Simulation summary

crystal & symmetry & system & theory & remark & result & measured \\
\hline
MgAgCu & Imma & uniaxially strained by +1% along [010] & PW91 & - & electronic DOS in a window of about ±0.2 eV centered on the Fermi energy 0.377 states/eV per atom & - \\
SnSi4C3Ge2 & P3m1 & at 2.5 GPa & PBEsol & - & electronic DOS in a window of about ±0.2 eV centered on the Fermi energy 0.149 states/eV per atom & - \\
Pt2In3 & P-3m1 & - & LDA & - & electronic DOS in a window of about ±0.2 eV centered on the Fermi energy 0.269 states/eV per atom & - \\
CaZn$_{2}$Si$_{2}$ & Imm2 & - & PBE & - & electronic DOS in a window of about ±0.2 eV centered on the Fermi energy 0.247 states/eV per atom & - \\
Zr$_{2}$SiC$_{3}$ & Cm & - & PBE & - & electronic DOS in a window of about ±0.2 eV centered on the Fermi energy 0.411 states/eV per atom & - \\
LaCrGe$_{3}$ & P6$_{3}$/mmc & -1% equibiaxial strain in (0001) & LDA & - & electronic DOS in a window of about ±0.2 eV centered on the Fermi energy 0.377 states/eV per atom; electron spin polarization in an energy window around E$_{F}$ -53.46 %; largest on-site spin moment 1.221 μB & unstrained LaCrGe3 (P63/mmc): ordered moment 1.22 μB (for Cr, by neutron diffraction) \\
CdCo$_{3}$O$_{4}$ & P3m1 & - & r²SCAN & doubtful & electronic DOS in a window of about ±0.2 eV centered on the Fermi energy 0.131 states/eV per atom; electron spin polarization in an energy window around E$_{F}$ -83.83 % & - \\
SnGe$_{6}$Si & R3m & +2% biaxial strain in (11-20), no Poisson relaxation & PBEsol & - & electronic DOS in a window of about ±0.2 eV centered on the Fermi energy 0.044 states/eV per atom; energy difference ΔE with respect to the unstrained lattice 8.706 meV/atom; average in-plane stress (σ$_{xx}$ + σ$_{yy}$)/2 (tensile > 0) 2.922 GPa & - \\
CuInO$_{2}$ & P4mm & P = 2 GPa & revPBE & - & electronic DOS in a window of about ±0.2 eV centered on the Fermi energy 0.329 states/eV per atom; mean carrier speed at the Fermi energy 5.223 10⁵ m/s & - \\
1T-FeCl$_{2}$ & P-3m1 & -3% biaxial strain in (0001), no Poisson relaxation & LDA & - & electronic DOS in a window of about ±0.2 eV centered on the Fermi energy 0.713 states/eV per atom; mean carrier speed at the Fermi energy 1.646 10⁵ m/s; electron spin polarization in an energy window around E$_{F}$ -100 %; largest on-site spin moment 3.457 μB & unstrained FeCl2 (hexagonal, R-3m): ordered moment 4.4 μB (for Fe, neutron diffraction) \\
Ir3NiGe2Si2 & Pm & - & PBE & - & electronic DOS in a window of about ±0.2 eV centered on the Fermi energy 0.273 states/eV per atom & - \\
LaZn$_{2}$ & Imma & - & r²SCAN & - & electronic DOS in a window of about ±0.2 eV centered on the Fermi energy 0.802 states/eV per atom & - \\
RhPt & R-3m & +0.8% equibiaxial strain in (0001) & LDA & - & electronic DOS in a window of about ±0.2 eV centered on the Fermi energy 1.661 states/eV per atom; mean carrier speed at the Fermi energy 4.317 10⁵ m/s & - \\
Zn$_{2}$CdPb & F-43m & - & PBE & doubtful & electronic DOS in a window of about ±0.2 eV centered on the Fermi energy 0.381 states/eV per atom & - \\
hcp Cu & - & - & PBE & - & electronic DOS in a window of about ±0.2 eV centered on the Fermi energy 0.328 states/eV per atom; mean carrier speed at the Fermi energy 10.10 10⁵ m/s & - \\
Cd$_{3}$Zn$_{3}$C$_{2}$Te$_{2}$ & Cmm2 & - & PBE & - & electronic DOS in a window of about ±0.2 eV centered on the Fermi energy 0.237 states/eV per atom & - \\
HfZrSe2Te2 & P-3m1 & +1.5% biaxial strain in the (0001) plane & LDA & - & electronic DOS in a window of about ±0.2 eV centered on the Fermi energy 0.257 states/eV per atom & - \\
CoCuIn$_{2}$ & P4/mmm & - & LDA & not the ground state & electronic DOS in a window of about ±0.2 eV centered on the Fermi energy 0.505 states/eV per atom; mean carrier speed at the Fermi energy 4.948 10⁵ m/s; electron spin polarization in an energy window around E$_{F}$ -20.04 %; largest on-site spin moment 0.538 μB & - \\
TiMo3N2 & Imm2 & +2.25% shear strain between [010] and [100] & PBEsol & - & electronic DOS in a window of about ±0.2 eV centered on the Fermi energy 0.386 states/eV per atom; energy difference ΔE with respect to the unstrained lattice 3.094 meV/atom; shearing stress 3.784 GPa & - \\
Na$_{3}$ScAs$_{2}$ & Cmmm & P = 4 GPa & PW91 & - & electronic DOS in a window of about ±0.2 eV centered on the Fermi energy 0.322 states/eV per atom & - \\
Mn$_{2}$SeTe & P-6m2 & - & BLYP & doubtful & electronic DOS in a window of about ±0.2 eV centered on the Fermi energy 0.110 states/eV per atom & - \\
BiFe2O6Ti & R3 & at p = 3 GPa & PBEsol & not the ground state & electronic DOS in a window of about ±0.2 eV centered on the Fermi energy 0.572 states/eV per atom; electron spin polarization in an energy window around E$_{F}$ -96.55 %; largest on-site spin moment 3.491 μB & - \\
Ni & Fm-3m & - & revPBE & - & electronic DOS in a window of about ±0.2 eV centered on the Fermi energy 1.726 states/eV per atom; mean carrier speed at the Fermi energy 2.732 10⁵ m/s; electron spin polarization in an energy window around E$_{F}$ -79.88 %; G$_{H}$ 89.22 GPa; VRH Young's modulus 230.0 GPa; elastic constant C$_{11}$ 256.3 GPa & shear modulus 76 GPa (fcc), Young's modulus 214 GPa (cold drawn), C11 245 GPa (fcc) \\
FeNi$_{2}$Zn & Pmmm & - & optB88-vdW & - & electronic DOS in a window of about ±0.2 eV centered on the Fermi energy 0.679 states/eV per atom; mean carrier speed at the Fermi energy 3.600 10⁵ m/s; electron spin polarization in an energy window around E$_{F}$ -53.15 %; largest on-site spin moment 2.670 μB & - \\
V2O5 & I4/mmm & at 2.5 GPa & MS2 & - & electronic DOS in a window of about ±0.2 eV centered on the Fermi energy 0.250 states/eV per atom & - \\
WMoN$_{3}$F$_{3}$ & Cm & - & MS2 & - & electronic DOS in a window of about ±0.2 eV centered on the Fermi energy 0.378 states/eV per atom & - \\
CuHgO$_{2}$ & P3m1 & - & PBE+D3(BJ) & - & electronic DOS in a window of about ±0.2 eV centered on the Fermi energy 0.833 states/eV per atom; mean carrier speed at the Fermi energy 1.823 10⁵ m/s & - \\
PdPtGe & Amm2 & [010]–[001] shear strain: +1.8% & PW91 & - & electronic DOS in a window of about ±0.2 eV centered on the Fermi energy 0.239 states/eV per atom & - \\
NbTa5IrPt & Pmm2 & - & TPSS & - & electronic DOS in a window of about ±0.2 eV centered on the Fermi energy 0.718 states/eV per atom & - \\
TeSe & P63mc & - & PBEsol & - & electronic DOS in a window of about ±0.2 eV centered on the Fermi energy 0.382 states/eV per atom; mean carrier speed at the Fermi energy 3.325 10⁵ m/s; total energy with respect to the C2 structure 376.8 meV/atom & - \\
In$_{2}$GaSeS$_{3}$ & P3m1 & uniaxially strained by +3% along [11-20] & LDA & - & electronic DOS in a window of about ±0.2 eV centered on the Fermi energy 0.415 states/eV per atom & - \\
RuNi & R-3m & +3% biaxial strain in the (0001) plane & optB88-vdW & - & electronic DOS in a window of about ±0.2 eV centered on the Fermi energy 1.509 states/eV per atom; mean carrier speed at the Fermi energy 3.467 10⁵ m/s; energy difference ΔE with respect to the unstrained lattice 34.43 meV/atom; average in-plane stress (σ$_{xx}$ + σ$_{yy}$)/2 (tensile > 0) 13.80 GPa & - \\